{"compound": "rock-salt SrS", "space_group": "Fm-3m", "method": "HSE06", "calculated bandgap [eV]": 3.47, "experiment": "band gap 4.1 eV"}
{"compound": "Ac2PdAs2", "space_group": "R3m", "method": "r2SCAN", "calculated bandgap [eV]": 0.00}